Calculated properties

NiAl4 in I4/m by r²SCAN -> unit-cell parameter a 6.099 Å, length of lattice vector c 3.832 Å, crystallographic density Dx 3.882 g/cm^3, average nearest-neighbor distance 2.669 Å, distance from aluminum to the closest atom in its first coordination shell 2.659 Å, distance from Al to its farthest first-shell neighbor 2.806 Å
cobalt platinum nickel silicide CoPtNiSi3 in Pmm2, -1% biaxial strain in the (100) plane by TPSS -> calculated electronic band gap 0.00 eV
dysprosium palladium germanide DyPd5Ge2 in Immm by PET-OMat-S (machine-learned potential) -> ΔEf -0.66 eV/atom
PtTi4Al5 in P4/m, -1.2% uniaxial strain along [001] by EAM (force field) (remark: doubtful: it relaxed to a cell whose proportions differ from the given one's by over 8%) -> total energy per atom referenced to zero strain 0.733 meV per atom, σ (uniaxial, tension positive) -1.141 GPa
2H-MoTe2 in P6_3/mmc, +1.5% biaxial strain in the (11-20) plane, other dimensions held by HSE -> calculated smallest direct gap 1.338 eV, directionally averaged hole effective mass (harmonic mean) 1.194 mₑ [experiment: unstrained MoTe2 (P63/mmc): smallest direct gap = 1.03 eV (room-temperature photoluminescence)]
SnPSe in Pnna, -3% biaxial strain in the (001) plane, other dimensions held by rev-vdW-DF2 -> calculated smallest direct gap 1.140 eV
Hf3VS2Se6 in P3m1 by LDA -> electronic DOS in a window of about ±0.4 eV centered on the Fermi energy 0.343 states/eV per atom, DOS spin polarization near EF 53.11 %, largest local spin magnetic moment μ_spin 1.132 μ_B
Os2Sb2TeS in P-1, -3.6% uniaxial strain along [010] by MACE-MPA-0+D3(BJ) (machine-learned potential) -> volume 19.9 Å^3/atom
yttrium scandium gallium oxide Y3ScGa4O12 in Pm by r2SCAN+D3(BJ) -> directionally averaged hole effective mass (harmonic mean) 1.265 mₑ
AgCuAl3 intermetallic in Imm2 by PET-OMat-S (machine-learned potential) -> bulk elastic modulus 91 GPa
WCrPd4 intermetallic in P4/mmm by PET-OMat-S (machine-learned potential) (remark: not the ground state) -> ΔEf -0.03 eV/atom
HfVSe2Te2 in Cm by HSE06+D3(BJ) -> DOS spin polarization near EF 34.96 %, largest local spin magnetic moment μ_spin 1.801 μ_B
KLaTi2O6 in Fm-3m by B3LYP -> calculated smallest direct gap 3.651 eV
InMnOSe in P4/nmm by GGA-PBEsol -> ΔEf -0.61 eV/atom
potassium aluminum oxide KAlO2 in Pbca, +1.6% biaxial strain in the (001) plane by LDA -> volume 13.8 Å^3/atom [experiment: unstrained KAlO2 (Pbca): volume = 14.35 Å³/atom (300 K, diffraction)]
Ga4Al3SbAs6 in R3m by r²SCAN -> ΔEf -0.46 eV/atom
MoCo5 intermetallic in Cmmm by GGA-PBEsol -> polycrystalline longitudinal elastic wave velocity vl 6.468 km s⁻¹, transverse elastic wave velocity in the polycrystal 3.596 km s⁻¹, ΘD (elastic) 537.9 K
lead sulfide PbS2 in P4/nmm by HSE -> calculated electronic band gap 0.00 eV
KHBr2 in I4/mcm, +1.5% shear strain between [001] and [100] by optB88-vdW -> directionally averaged hole effective mass (harmonic mean) 0.982 mₑ, total energy per atom referenced to zero strain 0.105 meV per atom, shear stress σs 0.089 GPa
CoIrNi2Cu2 intermetallic in C2/m by GGA-PBEsol -> average of the 12 shortest interatomic distances from the Ni site 2.520 Å
Cu2ZnGeS4 in Pmn2_1, at 12 GPa by vdW-DF -> calculated smallest direct gap 0.899 eV [experiment: Cu2ZnGeS4 (Pmn21) at ambient pressure: smallest direct gap = 2.38 eV (300 K, electrolyte electroreflectance)]
C2H12Al2N2 in P2_1/c by r2SCAN+D3(BJ) -> volume 9.4 Å^3/atom
magnesium hafnium nitride MgHf3N4 in I4/mmm by mBEEF -> electronic DOS in a window of about ±0.2 eV centered on the Fermi energy 0.192 states/eV per atom
ZrHf3Si3Ge in Pm, on the lattice of ZrTi3Si3Ge by GGA-PBEsol -> electronic DOS in a window of about ±0.2 eV centered on the Fermi energy 0.237 states/eV per atom